Computed values

compound & space group & experiment & method & result \\
\hline
Ga$_2$Si$_2$O$_7$ & C2/m, monoclinic & - & HSE & calculated E$_g$ (direct) 5.74 eV; ρ$_{calc}$ 4.47 g cm⁻³; E$_{hull}$ (compound itself excluded from the hull) 75 meV atom⁻¹ \\
Sr$_2$HgN & P$\bar{3}$m1, trigonal & - & r2SCAN+rVV10 & ρ$_{calc}$ 6.44 g cm⁻³; E$_{hull}$ (compound itself excluded from the hull) 23 meV atom⁻¹; energy of cohesion 3.02 eV per atom; DOS at the Fermi level 0.33 per eV per atom \\
Nb5W & Cmmm & - & GGA-PBEsol & logarithmically averaged phonon energy ħω_log 14.5 meV; London penetration depth λ$_L$ in the clean limit 35 nm; clean-limit coherence length 46 nm; relative spread of the superconducting gap Δ$_k$ across the Fermi surface 41 %; λ$_{ep}$⟨(ħω)²⟩ 295 meV² \\
ZnThN$_2$ & Cmcm, orthorhombic & - & r²SCAN & ρ$_{calc}$ 9.84 g cm⁻³; energy of cohesion 5.35 eV per atom \\
Ba$_5$Cu$_{42}$P$_{10}$ & P4/mmm, tetragonal & - & r²SCAN & ρ$_{calc}$ 7.09 g cm⁻³; E$_{hull}$ (compound itself excluded from the hull) 9 meV atom⁻¹; energy of cohesion 3.93 eV per atom; DOS at the Fermi level 0.29 per eV per atom \\
ZrSnS3 & Pnma & band gap 1.21 eV (powder, optical measurement) & HSE06+D3 & calculated bandgap energy 1.28 eV \\
CsAu(IO$_3$)$_4$ & C2, monoclinic & band gap 2.6 eV & DD-r2SCANH with spin-orbit coupling & calculated bandgap energy 4.76 eV \\
Ag$_2$CdTeI$_2$ & Imm2, orthorhombic & - & r2SCAN+rVV10 & calculated E$_g$ (direct) 1.47 eV \\